Calculated properties

At the PBEsol level, In1 S2 Sn1 in R-3m, #166 shows a net spin moment of 0.00 Bohr magnetons per atom.

According to r²SCAN+rVV10, As1 Si1 V6 in F4132, #210 has a net spin moment of 0.00 Bohr magnetons per atom.

According to r²SCAN+U, Cu2 Mo1 O4 in P-1, #2 has a net spin moment of 0.00 Bohr magnetons per atom.

At the r²SCAN+rVV10 level, F6 In1 Ta1 in Fm-3m, #225 shows a net spin moment of 0.00 Bohr magnetons per atom.

According to r²SCAN, rutile-type zirconia has a net spin moment of 0.00 Bohr magnetons per atom.

According to r²SCAN, Ga3 Pt3 Si4 in Im-3m, #229 has a net spin moment of 0.00 Bohr magnetons per atom.

At the r²SCAN+rVV10 level, BiGaGe2Te6 in R3 shows a net spin moment of 0.00 Bohr magnetons per atom.

At the r²SCAN level, Fe1 Ni2 in I4/mmm, #139 shows a net spin moment of 1.41 Bohr magnetons per atom. Experimentally, Fe1 Ni2 (alloy, Fm-3m) has a saturation moment per atom of 1.444 μB (2 K, SQUID).